Simulation summary

Crystal	Symmetry	System	Theory	Remark	Result	observed
tetragonal MgPb3S4	P4/mmm	-	DFT (r2SCAN)	-	effective mass of electrons 0.17 m₀	-
trigonal diiron silicide (Fe2Si)	P-3m1	+1% biaxial strain in the (0001) plane	DFT (LDA)	-	density of states within about 0.2 eV of the Fermi energy 0.636 states/eV per atom; spin polarization near the Fermi level 38.73 %; maximum atom-resolved spin moment 2.394 μ_B; magnetocrystalline anisotropy per atom (positive favours an easy axis over an easy plane) -0.055 meV atom⁻¹; Ku -0.862 MJ/m³; mL (most magnetic element) 0.012 μ_B	-
rhombohedral SiSb3	R-3m	-	PET-MAD-S 1.6 (machine-learned potential)	-	lowest optical phonon frequency at Γ (imaginary shown as negative) 42.27 cm^-1	-
Ti2RhAl5	C2/m	-	TM	-	atomic volume 15.2 Å^3/atom	-
hexagonal Pb2Zr3HfAs2	P-6m2	-	hybrid DFT (HSE06)	-	density of states within about 0.4 eV of the Fermi energy 0.595 states/eV per atom	-
orthorhombic AlGaMn4	Cmmm	-	SevenNet-l3i5 (machine-learned potential)	doubtful: it relaxed to a cell whose proportions differ from the given one's by over 8%; without LO-TO splitting	highest optical phonon frequency at Γ 315 cm^-1	-
rhombohedral lithium nitrate (LiNO3)	R-3c	+0.5% uniaxial strain along [1-100]	DFT (PBEsol)	-	lowest optical phonon frequency at Γ (imaginary shown as negative) 130.2 cm^-1; relative permittivity εr (electronic contribution, averaged over directions) 2.710; static refractive index n(0) averaged over directions 1.646	unstrained LiNO3 (R-3c): refractive index 1.735 (at 589 nm, in the basal plane)
trigonal Ta3NaRb2O9	P-3m1	-	DFT (r2SCAN)	-	theoretical bandgap energy 2.26 eV	-
Cs5AuAsP	R-3m	R-3m order with 0% unlike pairs	SevenNet-0 (machine-learned potential)	-	E_form -0.36 eV/atom	-
triclinic Ta2NiF12	P-1	-	r2SCANh	-	magnetic moment per atom 0.13 μB per atom	-
tetragonal CuNi4Pt5	P4/mmm	-	PET-OMat-S (machine-learned potential)	-	atomic volume 13.4 Å^3/atom	-
orthorhombic InPd2	Pnma	-	PET-OMat-S (machine-learned potential)	-	atomic volume 17.0 Å^3/atom	-
rhombohedral GaNi3Ca2	R-3m	-	SevenNet-l3i5 (machine-learned potential)	-	G_VRH 37.36 GPa; Young's modulus (Voigt–Reuss–Hill average) 98.03 GPa; C11 139.1 GPa; C12 56.83 GPa; C13 60.25 GPa; C33 149.3 GPa	-
tetragonal oxygen (O)	P42/mnm	at 4.5 GPa	HSE06+D3	-	magnetic moment per atom 1.00 μB per atom	-
γ-lead tetragermanate	-	-	MACE-MPA-0 (machine-learned potential)	-	atomic volume 13.2 Å^3/atom	volume 12.59 Å³/atom (diffraction)
tetragonal In8CoSc2	P4/mmm	-	hybrid DFT (HSE06)	-	theoretical bandgap energy 0.00 eV	-
monoclinic AgYSSe	P21	at 6 GPa	DFT (PBEsol)	-	effective mass of electrons 0.50 m₀	-
trigonal LiRbGeF6	P312	-	DFT (LDA)	-	E_form -3.13 eV/atom	-
Sc2Se3	Fddd	-1% biaxial strain in the (001) plane	PET-OMAD-S (machine-learned potential)	-	atomic volume 22.9 Å^3/atom	-
monoclinic strontium metatantalate (SrTa2O6)	C2/m	+0.5% biaxial strain in the (100) plane	PBE0	-	theoretical bandgap energy 6.48 eV	unstrained SrTa2O6 (orthorhombic, Pnma): band gap 4.4 eV
orthorhombic SnAu2SrSe4	I222	-	MACE-MPA-0 (machine-learned potential)	doubtful: it relaxed to a cell whose proportions differ from the given one's by over 8%	atomic volume 29.9 Å^3/atom	-
tetragonal Ni2PdPt2Fe5	P4/mmm	+1.2% biaxial strain in the (100) plane	MACE-MPA-0 (machine-learned potential)	-	ΔE vs. the undeformed cell 4.403 meV atom⁻¹; average in-plane stress (tensile positive) 4.434 GPa	-
orthorhombic Zn2Hg4MgS7	Imm2	-	DFT (PBEsol)	-	theoretical Eg (direct) 0.344 eV	-
tetragonal SnMg2SiN4	I-4	+2% uniaxial strain along [001], other dimensions held	MACE-MPA-0 (machine-learned potential)	-	ΔE vs. the undeformed cell 3.047 meV atom⁻¹; longitudinal stress in uniaxial tension (+) or compression (−) 3.809 GPa	-
tetragonal W2Zr3	I4/mmm	-1.6% uniaxial strain along [001]	DFT (PBEsol)	-	atomic volume 19.0 Å^3/atom	-
rhombohedral GaIn3Mg2O8	R-3m	-	DFT (PBEsol)	-	mh* (harmonic average over directions) 1.321 m₀	-
cubic CoRu7	Fm-3m	-0.8% biaxial strain in the (001) plane	PET-OMat-S (machine-learned potential)	-	atomic volume 13.3 Å^3/atom	-
K2PtI3Br	Amm2	-	PET-OMat-S (machine-learned potential)	-	atomic volume 42.4 Å^3/atom	-
rhombohedral AlGa6AsSb6	R3m	-	DFT (PBEsol)	-	density of states within about 0.4 eV of the Fermi energy 0.056 states/eV per atom	-
hexagonal CoFe3V2	P63/mmc	-	MACE-MPA-0 (machine-learned potential)	-	atomic volume 12.0 Å^3/atom	-
LiAgCu4Ga2S8	Amm2	at 15 GPa	optPBE-vdW	-	atomic volume 16.5 Å^3/atom	-
Mg4SnSiO8	P3m1	-	rigid-ion Morse (force field)	-	C11 107.8 GPa; C12 92.33 GPa; C13 61.77 GPa; C33 263.3 GPa; C44 20.88 GPa	-